Calculated properties

At the PBEsol level, Pt3N (space group P6322) (on the lattice of Ni3N) shows an average DOS within approximately ±0.2 eV of the Fermi level of 0.300 states/eV per atom. According to r²SCAN, iron oxide (FeO) (space group Fm-3m) (+4.5% uniaxial strain along [111], other dimensions held) has an average DOS within approximately ±0.2 eV of the Fermi level of 0.649 states/eV per atom, a mean Fermi speed of 2.921 10⁵ m/s, a spin polarization near the Fermi level of -99.68 % and a maximum site-projected spin moment of 3.684 μB. In experiments on FeO (Fm-3m), the ordered moment is 4.03 μB (for Fe, for the composition Fe₀.₉₉O, at 8 K, by neutron diffraction, on a powder). According to WC, SeTeZr (space group R3m) (remark: doubtful) has an average DOS within approximately ±0.2 eV of the Fermi level of 0.317 states/eV per atom. According to PBEsol, a two-dimensional (2D) nanosheet of SSe3SiSn (on the lattice of SnGeSSe3) has an average DOS within approximately ±0.2 eV of the Fermi level of 0.127 states/eV per atom. At the PBEsol level, CsCl-type GaRu shows an average DOS within approximately ±0.2 eV of the Fermi level of 0.921 states/eV per atom and a mean Fermi speed of 4.713 10⁵ m/s. According to r²SCAN, Ni3Cu3Sn2 intermetallic (space group R3m) has an average DOS within approximately ±0.2 eV of the Fermi level of 0.433 states/eV per atom. According to PBEsol, AsIrPPb (space group P3m1) (-2% biaxial strain in the (0001) plane) has an average DOS within approximately ±0.2 eV of the Fermi level of 0.552 states/eV per atom, a mean Fermi speed of 5.653 10⁵ m/s, an E_strain of 7.817 meV atom⁻¹ and a mean in-plane stress (negative in compression) of -2.408 GPa. According to MS2, RuCu4 intermetallic (space group R-3m) has an average DOS within approximately ±0.2 eV of the Fermi level of 0.617 states/eV per atom. According to PBE, Ni2In-type Mn2Sn (space group P63/mmc) (-0.5% uniaxial strain along [1-100]) has an average DOS within approximately ±0.2 eV of the Fermi level of 0.627 states/eV per atom, a spin polarization near the Fermi level of -5.57 %, a maximum site-projected spin moment of 3.023 μB, an E_strain of 0.158 meV atom⁻¹ and an axial stress under uniaxial loading (tensile positive) of -0.659 GPa. At the r²SCAN level, VNb2GeSi5 (space group I4mm) (at 3 GPa) shows an average DOS within approximately ±0.2 eV of the Fermi level of 0.321 states/eV per atom. At the PBE level, vanadium niobium oxide (VNbO4) (space group P-4m2) shows an average DOS within approximately ±0.2 eV of the Fermi level of 0.274 states/eV per atom, a spin polarization near the Fermi level of 84.28 % and a maximum site-projected spin moment of 1.397 μB. At the WC level, GeSi (space group P63/mmc) shows an average DOS within approximately ±0.2 eV of the Fermi level of 0.373 states/eV per atom and a mean Fermi speed of 11.11 10⁵ m/s.